DFT results

1. LiYbO$_2$ [C2/m]: DFT-r2SCAN maximum local magnetic moment 0.93 μB, energy of the lowest non-ferromagnetic order relative to the ferromagnetic state -2 meV per magnetic atom [experiment: LiYbO2 (I41/amd): ordered moment = 1.26 μB (for Yb, at 0.27 K, by neutron diffraction, on a polycrystal)]